Simulation summary

r2SCAN+U run on betaII-Li2ZnSiO4 finished: static k value = 6
r2SCAN+rVV10 run on K4GeSe4 in Pnma finished: static k value = 6
r2SCANh run on BaMg3GeN4 in Cm finished: static k value = 15
r2SCANh run on CaIn2O4 in P2_1/c finished: static k value = 14
r2SCAN+U, with HSE06's ε∞ run on MgMo2O5 in Cmcm finished: static k value = 12
r2SCANh run on α-Al2O3 in R-3c finished: static k value = 10 [observed: static permittivity = 9.4 (alumina substrate ceramic)]
r2SCANh run on Al5Sb3Te3 in Pmm2 finished: static k value = 10
HSEsol run on BaBi2Nb2O9 in Cmc2_1 finished: static k value = 68 [observed: BaBi2Nb2O9 (I4/mmm): static permittivity = 280 (ceramic, 298 K, small-signal, approximate)]
HSEsol run on MgHgSe2 in Pmn2_1 finished: static k value = 11
DFT-r2SCAN run on YAlS3 in Ama2 finished: static k value = 8
DFT-HSE06 run on Li2W2O7 in P-1 finished: static k value = 9 [observed: static permittivity = 12.2 (polycrystal, 94.1% dense, microwave measurement at 9.8 GHz)]
r2SCANh run on GeSiS4 in I-4 finished: static k value = 7